Computed values

Q: What does DFT-r2SCAN give for the (120) surface of CuBS2 [Pna21]?
A: The surface energy is 0.4 J/m².

Q: What does phonons alone in PBEsol, with the spins held in order, at 300 K give for TiMn2Co6Si3 [Immm, No. 71]?
A: The phonon-limited resistivity at 300 K is 35.28 μΩ cm and the phonon-limited mean free path of electrons at 300 K is 7.9 nm.

Task: estimate the DFT-r2SCAN result for LiMgGa [Pnma, No. 62].
Answer: ratio of the second-greatest to the greatest of the three principal plasma energies 0.87, share of sunlight that a flat surface absorbs 29 %, transmittance of daylight through a film 10 nm thick 13 %, plasmonic quality −ε1/ε2 at 300 nm 1.65, reflectance at 300 nm 73 % and contrast of the reflectance between polarisations at 300 nm 7 points

Task: estimate the DFT-r2SCAN result for ScHf3N [Pmn2_1, No. 31].
Answer: width of the hyperbolic range of photon energy 0.00 eV, chroma C* 1, lightness L* 75, redness a* 0.00, yellowness b* -1 and least plasma energy over polarisations 1.49 eV

Q: What does Meep, on r²SCAN give for bismuth iridate [P2_1, No. 4]?
A: The wire-grid extinction ratio at 248 nm is 29.1 dB and the wire-grid transmittance at 248 nm is 47 %.

Q: What does DFT-r2SCAN give for NiIr3 [Pm-3m, No. 221]?
A: The formation energy is 0.1 eV per atom.

Task: estimate the DFT-PBEsol result for the (11-20) Ni4Be3Si2 surface [R-3m, No. 166] (treated as non-magnetic).
Answer: work function 5.0 eV

Task: estimate the r²SCAN+rVV10 result for the (001) surface of Ba4ZnGaN4 [P-1].
Answer: surface energy 0.8 J/m²

Q: What does DFT-PBEsol give for TiOs2Be [Fm-3m]?
A: The formation energy is -0.2 eV per atom.

Task: estimate the r²SCAN+U result for Cs2MnO2 [Ibam, No. 72].
Answer: computed band gap 1.6 eV

Task: estimate the r²SCAN+U result for Cu8Co7AlO16 [R-3m, No. 166].
Answer: shear modulus 75 GPa and Young's modulus 201 GPa

Q: What does r²SCAN+rVV10 give for the (13-1) Ag2GeTe3 surface [Cc, No. 9] (remark: may be polar)?
A: The surface energy is 0.4 J/m².

Task: estimate the DFT-r2SCAN result for CdMn5Al4As4Se6 [R3m].
Answer: computed band gap 0.2 eV

Task: estimate the r²SCAN, from the optical spectrum result for Bi2GaO6 [P42/mnm].
Answer: plasma energy of the free electrons 2.62 eV

Q: What does HSE06+D3 give for Cs2Pt [P63/mmc]?
A: The net magnetic moment is 0.0 μB per atom.

Q: What does DFT-HSE06 give for B21O24N5 [C2]?
A: The formation energy is -2.2 eV per atom.

Q: What does DFT-r2SCAN give for TaSi [Cmcm, No. 63]?
A: The volume is 15 Å³ per atom.

Q: What does HSE06, with r²SCAN's spin-orbit correction give for Zn4Ge3Se10 [I-42d, No. 122]?
A: The computed band gap in the photodiode is 2.03 eV.

Task: estimate the r²SCAN+rVV10 result for Ag2CdGeTe2Se2 [C2, No. 5].
Answer: net magnetic moment 0.0 μB per atom

Task: estimate the DFT-HSE06 result for Mn5TiO12 [Cmmm, No. 65].
Answer: largest atomic moment 2.55 μB, magnetisation 0.00 T and lead of parallel spins over the best other order -24 meV per magnetic atom

Task: estimate the r²SCAN+rVV10 result for AgScP2Se6 [P-31c, No. 163].
Answer: net magnetic moment 0.0 μB per atom

Experiment gives TiO2 (P42/mnm) a volume of 10.38 Å³/atom (diffraction).
Task: estimate the DFT-r2SCAN result for TiO2 [C2/m].
Answer: volume 13 Å³ per atom

Q: What does r²SCAN+rVV10 give for BiAlSe2 [C2/c]?
A: The net magnetic moment is 0.0 μB per atom.

Task: estimate the r²SCAN+rVV10 result for Li2ZnSnTe4 [I-4, No. 82].
Answer: computed least direct gap 1.58 eV

Task: estimate the DFT-r2SCAN result for Tc3CO [P-3m1, No. 164].
Answer: density 9.17 g/cm³, energy above competing phases 20 meV/atom, cohesive energy 6.38 eV/atom and states at Fermi level 0.19 per eV per atom

Task: estimate the r²SCAN, with independent particles result for Ir2GeTe [Pmc2_1, No. 26].
Answer: film's extinction coefficient k at 193 nm 2.58, film's refractive index n at 193 nm 2.09 and thickness for an optical density of 3 at 193 nm 40 nm

Task: estimate the DFT-HSE06 result for KMo2O4 [P-1].
Answer: volume 14 Å³ per atom

Q: What does DFT-r2SCAN give for InGaS2 [R3m, No. 160]?
A: The net magnetic moment is 0.0 μB per atom.

Q: What does r²SCAN+rVV10 give for the (20-21) Ni2SbAs surface [P-6m2, No. 187] (treated as non-magnetic)?
A: The surface energy is 1.1 J/m².

Q: What does r²SCAN+U give for the (0001) KFe2SbO6 surface [R-3, No. 148] (remark: may be polar)?
A: The surface energy is 0.8 J/m².

Q: What does a learned potential, in random cells that it relaxed and DFT didn't give for In2PS [P4/mmm, No. 123] (pair: P S)?
A: The ordering energy by a learned potential, in cells that it relaxed and DFT didn't is 1 meV per atom.

Task: estimate the DFT-r2SCAN result for the (01-12) surface of CoAlO3 [R-3] (no spin).
Answer: ionization potential 5.7 eV